Computed values

Compound  Space group  Case  Method  Remark  Theoretical band gap E_g [eV]  experimental value
HfZr2Se3S3  Cm, No. 8  -  LDA  -  0.4  -
(10-10)-oriented LuIrAl surface  P-62m, No. 189  6.0 Å thick layer  vdW-DF-C09  -  0.0  -
cubic Rb3Bi  Fm-3m  (110) surface, 9.5 Å film  MS-PBEl  doubtful: the gap is so narrow that the bands may be crossed or inverted  0.1  -
(101)-oriented Ti5GaSb2 surface  I4/mcm, No. 140  6.9 Å thick layer  HSE  -  0.0  -
CsTiSe2  C2/c  -  HSE  -  1.9  -
InAl2Se3  C2/m, No. 12  -  HSE06+D3  -  2.0  -
cadmium metastannate (CdSnO3)  R-3c, No. 167  -  r²SCAN  doubtful: two programs disagree under PBEsol  1.5  CdSnO3 (Pnma): band gap 3.0 eV (powder)
(100)-oriented Rb4GaI5 surface  I4, No. 79  16.9 Å thick layer  HSE  -  4.0  -
ordered Ni5Sn0.5Si0.5Se2  Cmmm, No. 65  -  r2SCAN-L  -  0.0  -
(10-10)-oriented YNi2In surface  P6_3/mmc, No. 194  3.8 Å thick layer  LDA  -  0.0  -
(10-10)-oriented ordered Ba0.5Sr0.5 surface  P-3m1, No. 164  7.4 Å thick layer  HSE  -  0.0  -
SbAt3  R-3, No. 148  ultrathin sheet, 3L  HSE03  -  1.8  -
NaTaOCl4  C2/m, No. 12  -  HSE06+D3  -  4.2  -
(100)-oriented FeHgO surface  C2/m, No. 12  4.3 Å thick layer  GGA-PBEsol  -  0.0  -
cesium bromide (CsBr)  -  (10-10) thin film, thickness ≈ 13 Å, K substituted for the outermost Cs  HSE  -  5.1  -
Ru12Al2Ga  I4/m  -  HSE  -  0.0  -
(110)-oriented Ag3CuAl2 surface  P4mm, No. 99  6.4 Å thick layer  LDA  -  0.0  -
ScSeCl  Pmmn, No. 59  -  CAM-B3LYP  -  5.2  -
La2RhPdGe4  Amm2  (110) surface, 7.7 Å film  optB88-vdW  -  0.0  -
(11-20)-oriented ordered Mg2PtIn0.5Al0.5 surface  P-6m2, No. 187  9.0 Å thick layer  HSEsol  -  0.0  -
LaPdGa2Al4  P4/mmm, No. 123  -  r²SCAN  -  0.0  -
(100)-oriented Ir3Cu4Al3 surface  P2/m, No. 10  22.5 Å thick layer  r2SCAN+SOC  -  0.0  -
Na7Ag5Sb4O16  P2, No. 3  -  HISS  -  2.7  -
scandium monoxide (ScO)  R-3m, No. 166  (11-20)-oriented surface, 6.6 Å thick layer  WC  -  0.0  -